crystal, space group, lab value, method, result
Zr2WN3, Immm, -, r²SCAN, density 9.960 g/cm³; mean distance to the nearest neighbour 2.223 Å; lattice constant a 3.158 Å; lattice constant b 4.506 Å; lattice constant c 9.568 Å; mean distance from the W site to its 6 nearest neighbours 2.247 Å
Ag5Pt, Cmmm, -, PBEsol, density 12.48 g/cm³; mean distance to the nearest neighbour 2.822 Å; lattice constant a 4.058 Å; lattice constant b 11.99 Å; lattice constant c 4.016 Å; mean distance from the Ag site to its 12 nearest neighbours 2.846 Å
galena (PbS), Fm-3m, "density 7.6 g/cm³ (galena), a = 5.94 Å (295 K, synchrotron X-ray powder diffraction)", rVV10, density 7.253 g/cm³; mean distance to the nearest neighbour 3.014 Å; lattice constant a 6.029 Å; mean distance from S to its 4 nearest neighbours 3.014 Å
orthorhombic CoSe2, -, "density 7.22 g/cm³ (hastite, calculated from X-ray cell)", PBEsol, density 7.300 g/cm³; mean distance to the nearest neighbour 2.354 Å; lattice constant a 4.808 Å; lattice constant b 5.724 Å; lattice constant c 3.586 Å; mean distance from the Se site to its 3 nearest neighbours 2.363 Å
CuMg2Sr, R3m, -, r²SCAN, density 3.045 g/cm³; mean distance to the nearest neighbour 2.872 Å; lattice constant a 4.710 Å; lattice constant c 17.01 Å; mean distance from the Cu site to its 7 nearest neighbours 2.848 Å
AlAs4Sb3, P3m1, -, PBEsol, density 4.723 g/cm³; mean distance to the nearest neighbour 2.603 Å; lattice constant a 3.913 Å; mean distance from the Sb site to its 4 nearest neighbours 2.903 Å
PPd2, Fm-3m, -, r²SCAN, density 8.790 g/cm³; mean distance to the nearest neighbour 2.464 Å; lattice constant a 5.690 Å; mean distance from the Pd site to its 4 nearest neighbours 2.464 Å
IrMoTiV, F-43m, -, r²SCAN, density 11.14 g/cm³; mean distance to the nearest neighbour 2.656 Å; lattice constant a 6.134 Å; mean distance from the V site to its 8 nearest neighbours 2.656 Å
Al2BiLiO6, R3, -, r²SCAN, density 6.111 g/cm³; mean distance to the nearest neighbour 1.913 Å; lattice constant a 5.064 Å; lattice constant c 13.43 Å; mean distance from Al to its 6 nearest neighbours 1.936 Å
AgGa3Sr2, Pmm2, -, r²SCAN, density 5.236 g/cm³; mean distance to the nearest neighbour 2.827 Å; lattice constant a 4.372 Å; lattice constant b 4.561 Å; lattice constant c 7.831 Å; mean distance from the Ag site to its 3 nearest neighbours 2.622 Å
Hf2Ta2CN3, Cmmm, -, r²SCAN, density 14.18 g/cm³; mean distance to the nearest neighbour 2.194 Å; lattice constant a 6.353 Å; lattice constant b 8.993 Å; lattice constant c 3.169 Å; mean distance from the Ta site to its 6 nearest neighbours 2.248 Å
AgGaTe2, I-42d, "density 6.05 g/cm³ (chalcopyrite, X-ray), a = 6.288, c = 11.949 Å (chalcopyrite)", r²SCAN, density 5.862 g/cm³; mean distance to the nearest neighbour 2.678 Å; lattice constant a 6.356 Å; lattice constant c 12.14 Å; mean distance from the Te site to its 4 nearest neighbours 2.713 Å
Ba3CaS4, Cmmm, -, r²SCAN, density 3.929 g/cm³; mean distance to the nearest neighbour 3.072 Å; lattice constant a 8.860 Å; lattice constant b 12.51 Å; lattice constant c 4.425 Å; mean distance from Ba to its 6 nearest neighbours 3.169 Å
Ca2PbSe4Sr, P2/m, -, r²SCAN, density 5.079 g/cm³; mean distance to the nearest neighbour 3.017 Å; lattice constant a 7.440 Å; lattice constant b 4.299 Å; lattice constant c 7.486 Å; β of the conventional cell 109.4 °
Ga3PdSc2, P3m1, -, r²SCAN, density 6.236 g/cm³; mean distance to the nearest neighbour 2.631 Å; lattice constant a 4.266 Å; lattice constant c 6.851 Å; mean distance from the Pd site to its 10 nearest neighbours 2.804 Å
CdP4Sb4Zn3, P1, -, r²SCAN, density 5.311 g/cm³; mean distance to the nearest neighbour 2.429 Å; lattice constant a 6.069 Å; lattice constant b 6.088 Å; lattice constant c 8.762 Å; mean distance from Cd to its 4 nearest neighbours 2.761 Å
KLi2NaSe2, P4mm, -, HSE06, density 2.884 g/cm³; mean distance to the nearest neighbour 2.796 Å; lattice constant a 4.354 Å; lattice constant c 7.105 Å; mean distance from the Se site to its 4 nearest neighbours 2.605 Å
SSe3Sn4, Cm, -, r2SCAN+rVV10, density 5.887 g/cm³; mean distance to the nearest neighbour 2.702 Å; lattice constant a 8.810 Å; lattice constant b 8.245 Å; lattice constant c 6.269 Å; β of the conventional cell 112.9 °
HfO4Sn, C2/m, -, r²SCAN, density 7.227 g/cm³; mean distance to the nearest neighbour 2.050 Å; lattice constant a 11.18 Å; lattice constant b 3.999 Å; lattice constant c 7.966 Å; β of the conventional cell 111.2 °
Na2LiInCl6, R3, -, r²SCAN, density 2.510 g/cm³; mean distance to the nearest neighbour 2.564 Å; lattice constant a 6.606 Å; lattice constant c 19.98 Å; mean distance from Cl to its 4 nearest neighbours 2.687 Å
Au2Nb3Ta, Amm2, -, r²SCAN, density 13.42 g/cm³; mean distance to the nearest neighbour 2.811 Å; lattice constant a 3.634 Å; lattice constant b 4.289 Å; lattice constant c 13.55 Å; mean distance from the Nb site to its 14 nearest neighbours 3.042 Å
BaFe2O6Sr, Fm-3m, -, r²SCAN, density 6.114 g/cm³; mean distance to the nearest neighbour 2.105 Å; lattice constant a 7.775 Å; mean distance from Ba to its 12 nearest neighbours 2.749 Å; mean distance from Sr to its 12 nearest neighbours 2.749 Å
IMgRbTe, P3m1, -, r²SCAN, density 3.744 g/cm³; mean distance to the nearest neighbour 2.974 Å; lattice constant a 4.648 Å; lattice constant c 8.636 Å; mean distance from the Rb site to its 6 nearest neighbours 3.643 Å
Li2Zn3, P-3m1, -, r²SCAN, density 4.439 g/cm³; mean distance to the nearest neighbour 2.540 Å; lattice constant a 4.186 Å; lattice constant c 5.177 Å; mean distance from the Li site to its 11 nearest neighbours 2.671 Å
MgSSeTe2Tl2, P1, -, r²SCAN, density 5.804 g/cm³; mean distance to the nearest neighbour 2.628 Å; lattice constant a 6.080 Å; lattice constant b 6.230 Å; lattice constant c 7.391 Å; mean distance from the Tl site to its 4 nearest neighbours 2.753 Å
anatase-type NOTa, -, -, r²SCAN, density 8.880 g/cm³; mean distance to the nearest neighbour 1.952 Å; lattice constant a 3.914 Å; lattice constant c 10.30 Å; shortest distance from Ta to another atom 1.944 Å
Ag2InLaZn, Cmcm, -, PBEsol, density 8.045 g/cm³; mean distance to the nearest neighbour 2.705 Å; lattice constant a 6.713 Å; lattice constant b 9.829 Å; lattice constant c 6.692 Å; mean distance from Zn to its 5 nearest neighbours 2.553 Å
LaMg3, I4/mmm, -, r²SCAN, density 3.224 g/cm³; mean distance to the nearest neighbour 3.240 Å; lattice constant a 5.122 Å; lattice constant c 16.64 Å; mean distance from the La site to its 14 nearest neighbours 3.519 Å
N2OTi2, Cmc2_1, -, r²SCAN, density 2.837 g/cm³; mean distance to the nearest neighbour 1.847 Å; lattice constant a 10.04 Å; lattice constant b 6.013 Å; lattice constant c 5.418 Å; mean distance from the Ti site to its 4 nearest neighbours 1.884 Å
AgBaCaCu, Amm2, -, r²SCAN, density 4.836 g/cm³; mean distance to the nearest neighbour 2.943 Å; lattice constant a 4.568 Å; lattice constant b 4.466 Å; lattice constant c 11.74 Å; mean distance from the Cu site to its 9 nearest neighbours 3.175 Å
CdZn7S5Se3, P3m1, -, r²SCAN, density 4.693 g/cm³; mean distance to the nearest neighbour 2.373 Å; lattice constant a 3.911 Å; lattice constant c 25.84 Å; mean distance from the Cd site to its 4 nearest neighbours 2.560 Å
Co3Pt3Ru3Ta2V, P-1, -, r²SCAN, density 15.06 g/cm³; mean distance to the nearest neighbour 2.602 Å; lattice constant a 5.264 Å; lattice constant b 5.409 Å; lattice constant c 6.560 Å; mean distance from V to its 12 nearest neighbours 2.659 Å